DFT results

Experimentally, unstrained BaNi2P2O8 (R-3) has an ordered moment of 2 μB (for Ni, 4.2 K, neutron diffraction). We ran vdW-DF-cx on BaNi₂P₂O₈ (R-3) (+1.5% (10-10) biaxial strain, out-of-plane dimension fixed) and found that its maximum spin magnetic moment on a single atom is 1.550 μB.
We ran PBE on TbIrSi₂ (Immm) (-1% uniaxial strain parallel to [100]) and found that its maximum spin magnetic moment on a single atom is 5.957 μB, its strain energy is 0.880 meV/atom and its σ (uniaxial, tension positive) is -1.575 GPa.
When HgMnF₅ (P2₁/c) is calculated with PBE+U, the maximum spin magnetic moment on a single atom is 3.840 μB.
We ran r2SCAN on NaMn₃Fe₂O₈ (R3m) and found that its maximum spin magnetic moment on a single atom is 4.130 μB.
We ran PBE+U on EuRh₃Ge₇ (R-3c) and found that its maximum spin magnetic moment on a single atom is 6.690 μB.
Experiment gives NaCrSe2 (R-3m) at ambient pressure an ordered moment of 2.36 μB (for Cr, powder neutron diffraction). We ran PBEsol on NaCrSe2 (C2/m) (at 2 GPa) (remark: not the ground state) and found that its maximum spin magnetic moment on a single atom is 2.715 μB.
When LiCo₆Pb₄ (R-3m) is calculated with PBE, the maximum spin magnetic moment on a single atom is 1.350 μB.
We ran r2SCAN on ZnCrNiO₄ (Imma) and found that its maximum spin magnetic moment on a single atom is 2.640 μB.